{"formula": "BaS", "sg": "#221", "case": "at 3 GPa", "xc": "r²SCAN", "cell volume per atom [Å3/atom]": 26.7, "measured": "BaS (Fm-3m) at ambient pressure: volume 32.58 Å³/atom (diffraction)"}
{"formula": "RuAs4", "sg": "#20", "xc": "HSE", "computed VBM–CBM gap [eV]": 1.04}
{"formula": "Cu2HgSnS4", "sg": "#39", "xc": "GGA-PBEsol", "mean density of states in a window of roughly ±0.4 eV centred on E_F [states/eV per atom]": 0.257}
{"formula": "Sc3Ga", "sg": "#221", "xc": "r²SCAN", "computed VBM–CBM gap [eV]": 0.00}
{"formula": "Nb2VW", "sg": "#123", "xc": "r²SCAN", "remark": "without LO-TO splitting", "top zone-centre optical mode [cm-1]": 259}
{"formula": "TiNi2Ga", "sg": "#123", "case": "on the lattice of TiNi2Al", "xc": "PET-OMat-S (machine-learned potential)", "remark": "without LO-TO splitting", "top zone-centre optical mode [cm-1]": 258}
{"formula": "CaRuPb2O6", "sg": "#148", "case": "R-3 order with 50% unlike pairs", "xc": "r²SCAN", "volumetric mass density [g/cm^3]": 7.776, "mean distance to the closest neighbouring atom [Å]": 2.081, "unit-cell edge length a [Å]": 5.936, "lattice parameter c [Å]": 27.36}
{"formula": "CoCuAuNi2", "sg": "P4mm", "case": "+0.8% biaxial strain in the (001) plane", "xc": "HISS", "magnetic moment [μ_B/atom]": 0.75}
{"formula": "ZnRuPd6", "sg": "#123", "xc": "r²SCAN", "remark": "doubtful: the run may have ended in a false, metastable or unconverged electronic or spin state", "magnetic moment [μ_B/atom]": 0.00}
{"formula": "MgCdRh8Zn4Sn2", "sg": "I4/mmm", "case": "on the lattice of MgCdRh8Zn4Ge2", "xc": "GGA-PBEsol", "computed VBM–CBM gap [eV]": 0.00}
{"formula": "ZrB12", "sg": "Fm-3m", "case": "-1.2% biaxial strain in the (111) plane", "xc": "GGA-PBEsol", "cell volume per atom [Å3/atom]": 7.5, "measured": "unstrained ZrB12 (Fm-3m): volume 7.81 Å³/atom (140 K, diffraction)"}
{"formula": "TiNb6In", "sg": "#38", "case": "at 6 GPa", "xc": "GGA-PBEsol", "mean density of states in a window of roughly ±0.2 eV centred on E_F [states/eV per atom]": 0.890}
{"formula": "AgAu5Sn4Sb4", "sg": "#2", "case": "at 1 GPa", "xc": "r²SCAN", "distance from Sb to its farthest first-shell neighbor [Å]": 3.128, "volume change [%]": -1.425}
{"formula": "SiSe", "sg": "#225", "xc": "BEEF-vdW", "cell volume per atom [Å3/atom]": 20.8}
{"formula": "CaInSb", "sg": "#194", "case": "at 2 GPa", "xc": "r²SCAN", "unit-cell edge length a [Å]": 5.238, "lattice parameter c [Å]": 6.918, "volumetric mass density [g/cm^3]": 5.589, "mean distance to the closest neighbouring atom [Å]": 3.169, "average distance from the Sb site to its 3 nearest neighbors [Å]": 3.024}
{"formula": "hexagonal WO3", "sg": "#191", "xc": "GW (G0W0 from PBEsol)", "computed VBM–CBM gap [eV]": 1.35, "measured": "WO3 (P6/mmm): band gap 2.81 eV (nanostructure, UV-vis diffuse reflectance)"}
{"formula": "LaRh6Ge4", "sg": "#187", "xc": "GGA-PBEsol", "mean density of states in a window of roughly ±0.4 eV centred on E_F [states/eV per atom]": 0.412}
{"formula": "CCl2OS", "sg": "#14", "xc": "rVV10", "VRH shear modulus G [GPa]": 5.51, "Hill-averaged Young's modulus [GPa]": 14.26, "Poisson's ratio (Voigt–Reuss–Hill average)": 0.294}
{"formula": "TlInB2O6", "sg": "#148", "case": "-3% biaxial strain in the (11-20) plane, other dimensions held", "xc": "HSE06@PBE", "computed minimum direct energy gap [eV]": 4.231}
{"formula": "C26H16Te2", "sg": "#13", "xc": "rVV10", "remark": "without LO-TO splitting", "top zone-centre optical mode [cm-1]": 3110}
{"formula": "Sn2BiNbO6", "sg": "R3", "case": "+4.5% uniaxial strain along [11-20], other dimensions held", "xc": "HSE", "remark": "doubtful", "effective mass of electrons [m0]": 1.57}
{"formula": "In3AlP3As", "sg": "Cm", "case": "+1.2% biaxial strain in the (010) plane", "xc": "r²SCAN", "cell volume per atom [Å3/atom]": 25.3}
{"formula": "Zn3InAlSe6", "sg": "R3", "xc": "MACE-MPA-0 (machine-learned potential)", "B_0 [GPa]": 42}
{"formula": "GaPO4", "sg": "#12", "xc": "GGA-PBEsol", "effective mass of electrons [m0]": 0.41}